FeScP in No. 62, compare: mixture by LDA -> V_LDA 12.91 Å³/atom, E_f (LDA) -1.203 eV/atom, highest LDA on-site magnetic moment 0.00 μB
Fe2LuSiC in No. 63, compare: elements by LDA -> V_LDA 11.96 Å³/atom, E_f (LDA) -0.623 eV/atom, highest LDA on-site magnetic moment 0.00 μB
SnRu2Sc4Ba in No. 63, compare: mixture by LDA -> V_LDA 22.17 Å³/atom, E_f (LDA) -0.580 eV/atom
BiLaO in No. 129, compare: mixture by LDA -> V_LDA 23.32 Å³/atom, E_f (LDA) -2.388 eV/atom
Lu4CaNaKO8 in No. 11, compare: mixture by LDA -> V_LDA 14.52 Å³/atom, E_f (LDA) -3.344 eV/atom
CuMo2N3 in P-6m2, compare: mixture by LDA -> V_LDA 10.28 Å³/atom, E_f (LDA) -0.635 eV/atom
Zr2Sc5Pb2N6 in No. 194, compare: mixture by LDA -> V_LDA 13.63 Å³/atom, E_f (LDA) -1.833 eV/atom
SnNi2Zr2 in No. 127, compare: mixture by LDA -> V_LDA 16.25 Å³/atom, E_f (LDA) -0.637 eV/atom [observed: volume = 17.05 Å³/atom (diffraction)]
Zr5N6 in No. 164, compare: mixture by LDA -> V_LDA 11.76 Å³/atom, E_f (LDA) -1.919 eV/atom
SnCa8Ba7O16 in No. 31, compare: mixture by LDA -> V_LDA 16.57 Å³/atom, E_f (LDA) -2.951 eV/atom
CoBaGeO in No. 129, compare: mixture by LDA -> V_LDA 16.57 Å³/atom, E_f (LDA) -1.517 eV/atom, highest LDA on-site magnetic moment 0.00 μB
LaCs3F6 in No. 206, compare: mixture by LDA -> V_LDA 25.09 Å³/atom, E_f (LDA) -3.436 eV/atom